At the r2SCAN+rVV10 level, Cs2MnBr4 in I4/mmm (on the lattice of Cs2MnCl4) shows a calculated band gap of 1.28 eV.

At the PBE0-1/3 level, Ag5ClS2 in C2/m shows a calculated smallest direct gap of 4.334 eV.

According to r2SCAN, Ti5CrMn6 intermetallic in Immm (under 2.5 GPa pressure) has a longest distance from Mn to its first shell of neighbours of 3.049 Å and a change in volume of -1.160 %.

According to r2SCAN, GeO2 in I41/amd has a volume of 10.3 Å³/atom. As measured, GeO2 (P42/mnm) has a volume of 9.26 Å³/atom (diffraction).

At the DD-RSH-CAM level, AlNaS4Si in I-4 (in the AgAlSiS4 lattice) shows a calculated smallest direct gap of 5.835 eV.

According to r2SCAN, AgBr2CsF in I4/mmm has a density of 4.913 g/cm³, a mean distance to the nearest neighbour of 2.627 Å, a lattice constant a of 7.619 Å, a lattice constant c of 9.772 Å and a mean distance from the F site to its first shell of neighbours of 2.055 Å.

According to HSE06, PdNiGe2 in P21/m (at 3 GPa) has a density of states within about 0.2 eV of the Fermi level of 0.259 states/eV per atom.

At the HISS level, Fe4Pt3Mn intermetallic in C2/m shows a calculated band gap of 0.00 eV.